{"compound": "AuCu3Sn4", "space_group": "C2/m", "system": "(010) surface, 4.3 Å film", "method": "PET-OMat-S (machine-learned potential)", "surface formation energy [J/m^2]": 0.7}
{"compound": "rhombohedral molybdenum disulphide", "method": "non-SCC DFTB+LJ (tight binding)", "electron band mass [m0]": 0.89, "expt.": "MoS2 (P63/mmc): electron mass = 0.85 m_e (approximate, electron-doped surface layer, density of order 1e13 cm-2, ARPES)"}
{"compound": "tetragonal RuNi(101) surface", "space_group": "#123", "system": "12.7 Å slab", "method": "AM05", "density of electronic states g(E) within roughly 0.2 eV on either side of the Fermi level [states/eV per atom]": 1.572}
{"compound": "YHfFe4", "space_group": "F-43m", "method": "GGA-PBEsol", "lattice constant a [Å]": 7.027}
{"compound": "CoAg", "space_group": "P-6m2", "system": "(11-20) surface, 8.0 Å film", "method": "GGA-PBEsol", "density of electronic states g(E) within roughly 0.2 eV on either side of the Fermi level [states/eV per atom]": 1.105, "spin polarisation in the vicinity of the Fermi level [%]": -64.02, "maximum spin magnetic moment on a single atom [μ_B]": 1.848}
{"compound": "orthorhombic TaTiSi4(010) surface", "space_group": "#38", "system": "3.5 Å slab", "method": "PET-OMat-S (machine-learned potential)", "surface formation energy [J/m^2]": 1.9}
{"compound": "tetragonal In2Sc3N5(110) surface", "space_group": "#139", "system": "9.1 Å slab", "method": "LDA", "computed energy band gap [eV]": 0.7}
{"compound": "ZrNCl", "space_group": "R-3m", "method": "PBE+D3(BJ)", "lattice constant a [Å]": 3.602, "cell length c [Å]": 27.53, "expt.": "a = 3.605, c = 27.672 Å (single crystal, single-crystal X-ray diffraction)"}